Computed values

| formula | space group | system | measured | method | remark | result |
|---|---|---|---|---|---|---|
| tetragonal YNbO4 | I41/a | +2% biaxial strain in the (001) plane | unstrained YNbO4 (C2/c): volume = 12.22 Å³/atom (diffraction) | r²SCAN-L | - | V/N 13 A^3/atom |
| triclinic Al5Ga3P4As4 | No. 1 | uniaxial strain ∥ [100]: -1.5% | - | HSE06 hybrid DFT | - | V/N 17 A^3/atom |
| trigonal Ni2In3 | No. 164 | uniaxial strain ∥ [0001]: -2.4% | - | LDA (VWN) | - | density of states within about 0.2 eV of the Fermi energy 0.351 states/eV per atom |
| monoclinic In2Al6AsPSb6 | No. 8 | -4.5% equibiaxial strain in (001), other strain components zero | - | r2SCAN meta-GGA | doubtful: two programs disagree under PBEsol | total energy per atom referenced to zero strain 55.56 meV/atom |